{"formula": "PbSi2C3", "sg": "Imm2", "case": "ε = +2.4% along [010], all other strain components zero", "xc": "PBE", "remark": "doubtful", "hole effective mass mh* harmonically averaged over directions [m_0]": 0.865}
{"formula": "ErTaC2", "sg": "R-3m", "xc": "r²SCAN", "magnetic moment [μB/atom]": 0.7}
{"formula": "PtPd2Ni5Si8", "sg": "Pm", "case": "-3% equibiaxial strain in (100)", "xc": "PBEsol", "longest Pt bond length in the first coordination shell [Å]": 2.825, "strain perpendicular to the (100) plane [%]": 3.054}
{"formula": "InGa2P3", "sg": "P63mc", "xc": "PET-OMat-S (machine-learned potential)", "B0 [GPa]": 67}
{"formula": "Au3Ag3Sn2", "sg": "Pmm2", "case": "at p = 10 GPa", "xc": "PBEsol", "cell volume per atom [Å3/atom]": 17}
{"formula": "HfGeTe4", "sg": "Cmc21", "case": "-0.75% biaxial strain in the (010) plane", "xc": "PBE+D3(BJ)", "length of lattice vector a [Å]": 3.931, "unit-cell parameter b [Å]": 15.71, "c-axis lattice parameter [Å]": 10.79, "volumetric mass density [g/cm³]": 7.589, "nearest-neighbor distance averaged over all atoms [Å]": 2.735, "minimum first-shell distance around Hf [Å]": 2.793, "experimental value": "HfGeTe4 (Cmc21): a = 3.979, b = 15.953, c = 10.973 Å (290 K, diffraction, on the paper's own axes); unstrained HfGeTe4 (orthorhombic, Cmc21): density 7.35 g/cm³ (113 K, X-ray density)"}
{"formula": "ordered In0.5Ga0.5Se", "case": "2D sheet, +0.75% in-plane biaxial strain", "xc": "PBE", "calculated lowest direct bandgap [eV]": 1.387}
{"formula": "Ca2FeP2O8", "sg": "C2/m", "xc": "PBE+U", "enthalpy of formation [eV/atom]": -3.0}
{"formula": "ScIn2AlO6", "sg": "P-6m2", "xc": "r²SCAN", "C33 [GPa]": 293.4, "C44 [GPa]": 88.01, "Poisson's ratio from the Hill-averaged bulk and shear moduli": 0.319, "longitudinal sound velocity vl (polycrystalline) [km s⁻¹]": 7.201, "transverse acoustic velocity vT in polycrystalline form [km s⁻¹]": 3.709, "elastic Debye temperature θD [K]": 542.2}
{"formula": "MnTe", "sg": "Cmcm", "case": "-1% uniaxial strain along [010]", "xc": "PBEsol", "remark": "doubtful: the cell may not be fully relaxed", "length of lattice vector a [Å]": 3.903, "c-axis lattice parameter [Å]": 5.792, "volumetric mass density [g/cm³]": 7.334, "nearest-neighbor distance averaged over all atoms [Å]": 2.732, "minimum first-shell distance around Mn [Å]": 2.732, "longest Mn bond length in the first coordination shell [Å]": 2.896, "experimental value": "unstrained MnTe (α, NiAs type, P63/mmc): density 6.14 g/cm³ (from older lattice constants, X-ray lattice constants)"}
{"formula": "W2TeO9", "sg": "Cmmm", "case": "[100]–[001] shear strain: +4.5%", "xc": "WC", "hole effective mass mh* harmonically averaged over directions [m_0]": 1.765}
{"formula": "ordered AlTa0.5Nb0.5O4", "sg": "Cm", "case": "+1% equibiaxial strain in (010)", "xc": "PBE", "remark": "doubtful", "electron band mass [m_0]": 1.63}
{"formula": "In3Ga3Se2STe3", "case": "2D sheet", "xc": "PBE0+D3(BJ)-ATM", "calculated lowest direct bandgap [eV]": 1.643}
{"formula": "CaSn", "sg": "Cmcm", "xc": "WC", "cell volume per atom [Å3/atom]": 30}
{"formula": "VZr2S3Se3", "sg": "P3m1", "xc": "PBE+D3(BJ)", "magnetic moment [μB/atom]": 0.1}
{"formula": "Ba2TiNbO6", "sg": "P4/mmm", "case": "at p = 7.5 GPa", "xc": "PBEsol", "change in cell volume [%]": -3.728}